First-principles data

compound & symmetry & observed & functional & volume per atom [Å³ per atom] \\
\hline
Na$_{2}$MoO$_{4}$ & Fd-3m & volume = 13.50 Å³/atom (298 K, diffraction) & PET-MAD-S 1.6 (machine-learned potential) & 13.3 \\
Sc4InN5 & C2/m & - & DFT (PBEsol) & 11.4 \\
TaTi & Pm-3m & - & EAM (force field) & 17.8 \\
Hf3TiSi2C6 & P31m & - & PET-OMAD-S (machine-learned potential) & 13.0 \\
ordered ZnSi$_{0.5}$Ge$_{0.5}$P$_{2}$ & I-4 & - & revPBE & 20.3 \\
MgCdCl4 & C2/m & - & SevenNet-l3i5+D3(BJ) (machine-learned potential) & 23.5 \\
ordered Ge$_{0.25}$Si$_{0.75}$O$_{2}$ & C2 & - & RPBE & 14.7 \\
Mg$_{2}$SnS$_{3}$ & Immm & - & DFT (r2SCAN) & 20.3 \\
GePbCSn & R3m & - & DFT (PBEsol) & 23.4 \\
HfWN$_{2}$ & P-6m2 & - & PET-OMAD-S (machine-learned potential) & 10.8 \\
ordered Zn$_{0.1}$Cd$_{0.1}$Hg$_{0.8}$S & C222 & - & PET-MAD-S 1.6+D3(BJ) (machine-learned potential) & 24.9 \\
Zr$_{2}$SnPtS$_{8}$ & C2/m & - & optB88-vdW & 22.1 \\